Computed values

1. Pd5Au2O8 (C2/m), gap: own, wavelength: 193, period: 100, width: 30, height: 150: Meep, on r2SCAN with the gap of VASP's r2SCAN wire-grid extinction ratio at 193 nm 24.7 dB, wire-grid transmittance at 193 nm 28 %
2. Cs<sub>4</sub>KBaNi<sub>6</sub>O<sub>12</sub> (P-1), temperature: 300: r2SCAN+U share of the heat-carrying phonons' scattering that is by four-phonon collisions at 300 K by the Boltzmann equation in r2SCAN+U 7.1 %, free path beyond which half of the heat is carried at 300 K by the Boltzmann equation in r2SCAN+U 6.1 nm
3. SrY<sub>5</sub>P<sub>2</sub>S<sub>4</sub> (P6<sub>3</sub>/mmc): r2SCAN volume 22.6 Å³ per atom
4. HfAs<sub>2</sub>Se<sub>2</sub> (R-3m): r2SCAN+rVV10 bulk modulus 31 GPa
5. Ti<sub>4</sub>O<sub>3</sub>N (Pm-3m): r2SCAN volume 9.7 Å³ per atom
6. CrO<sub>2</sub> (Pnma): r2SCAN density 4.50 g/cm³, energy above competing phases 71 meV/atom, cohesive energy 5.17 eV/atom, states at Fermi level 0.19 per eV per atom [experiment: CrO2 (P42/mnm): density 4.8 g/cm³ (powder), cohesive energy 5.16 eV per atom]
7. Zn2CoMn9N12 (Fmmm): a learned potential, quasi-harmonic to first order, on a structure that the potential relaxed and DFT didn't thermal expansion along c at 300 K by a learned potential 10.3 10⁻⁶/K
8. Mn<sub>3</sub>O<sub>4</sub> (I4<sub>1</sub>/amd): r2SCAN+U formation energy -2.06 eV per atom [experiment: formation enthalpy -1387 kJ/mol (298 K)]
9. (001) ZrSi<sub>2</sub> surface (P4<sub>2</sub>/nmc): r2SCAN surface energy 1.84 J/m²
10. ordered CuGa<sub>0.5</sub>Al<sub>0.5</sub>Te<sub>2</sub> (I-4): HSE06 computed band gap 1.58 eV [experiment: CuGa0.5Al0.5Te2 (alloy, I-42d): band gap 1.45 eV (nanostructure)]
11. Cs2Li2HfO4 (C2/m): HSE06 computed band gap 4.78 eV
12. SnAs (C2/m): r2SCAN net magnetic moment 0.00 μB per atom
13. pyrite-type NiSe<sub>2</sub>: r2SCAN (remark: without scattering by spins) lattice thermal conductivity along a at 300 K by the Boltzmann equation in r2SCAN 9.26 W/(m K), lattice thermal conductivity along b at 300 K by the Boltzmann equation in r2SCAN 9.26 W/(m K), lattice thermal conductivity along c at 300 K by the Boltzmann equation in r2SCAN 9.26 W/(m K), mean lattice thermal conductivity with one isotope of each element at 300 K by the Boltzmann equation in r2SCAN 10.08 W/(m K), lattice thermal conductivity in its best direction at 300 K by the Boltzmann equation in r2SCAN 9.26 W/(m K)
14. Ti<sub>3</sub>BeB<sub>4</sub>C (P-6m2): r2SCAN density 4.49 g/cm³, energy above competing phases 10 meV/atom, cohesive energy 6.54 eV/atom, states at Fermi level 0.13 per eV per atom
15. MnZrF6·5H2O (C2): PBEsol+U (remark: without LO-TO splitting) highest zone-center phonon frequency 3526 cm⁻¹
16. (111) Rb<sub>2</sub>PbUO<sub>6</sub> surface (Fm-3m): r2SCAN surface energy 0.95 J/m²